Simulation summary

- ordered K1.5Na1.5Au3As2 (Cm): PET-OMat-S (machine-learned potential) atomic volume 26.7 Å^3/atom
- Sn2AsI (R-3m), at 3 GPa: LDA atomic volume 27.1 Å^3/atom
- Sc3InN4 (R-3m): CHGNet 0.3.0 (machine-learned potential) atomic volume 11.9 Å^3/atom
- InN: GFN1-xTB (tight binding) atomic volume 17.4 Å^3/atom; vs lab value: volume 15.39 Å³/atom (diffraction)
- ordered Sc0.6In0.4N (C2/m): RPBE atomic volume 12.5 Å^3/atom
- AlPt2Co (P3m1), at 10 GPa: EAM (force field) atomic volume 13.6 Å^3/atom
- ordered Mg0.4Cd0.2Hg0.4Te (I-4m2), -1.5% biaxial strain parallel to (110): PET-MAD-S 1.6 (machine-learned potential) atomic volume 34.4 Å^3/atom
- ordered In0.5Ga0.5S0.25Se0.75 (P3m1), -2% biaxial strain parallel to (0001): PBE+D3(BJ) atomic volume 25.4 Å^3/atom
- BiAgRbCsCl6 (F-43m): PBEsol atomic volume 30.2 Å^3/atom
- Pd2Pt (Immm): PBE atomic volume 15.4 Å^3/atom
- MnNaSb (P4/nmm): PBE (remark: not the ground state) atomic volume 24.4 Å^3/atom
- ordered TiSi0.5Ge0.5O4 (Imm2), -2% biaxial strain parallel to (001): PBEsol atomic volume 9.2 Å^3/atom
- ordered In0.4Ga0.4Al0.2As (R3m): PBEsol atomic volume 24.9 Å^3/atom
- ordered Zr0.5Ti0.5SiO4 (P3): PBE atomic volume 19.8 Å^3/atom
- Hf3Si3N8 (Pm): PBE atomic volume 13.5 Å^3/atom
- AlGaNSb (R3m): LDA atomic volume 17.8 Å^3/atom
- NiFe7B4 (Amm2), at 2.5 GPa: PET-OMat-S (machine-learned potential) atomic volume 8.9 Å^3/atom
- CdZn3Te4 (Pm): PBEsol atomic volume 29.5 Å^3/atom
- Ag4NaSb2 (R-3m): PET-MAD-S 1.6 (machine-learned potential) atomic volume 22.4 Å^3/atom
- TaScO4 (Cmc2_1), at 10 GPa: PBEsol atomic volume 11.6 Å^3/atom
- SnTaPb2O6 (P4/mmm): PBE atomic volume 14.3 Å^3/atom
- Zr2VRu3Si3 (Amm2), -4.5% uniaxial strain along [100]: PET-OMat-S (machine-learned potential) atomic volume 15.1 Å^3/atom
- spinel Ni3O4: optB88-vdW+U atomic volume 9.0 Å^3/atom
- ordered Ge0.5Sn0.5S0.5Se0.5 (P4/mmm): PBE atomic volume 24.0 Å^3/atom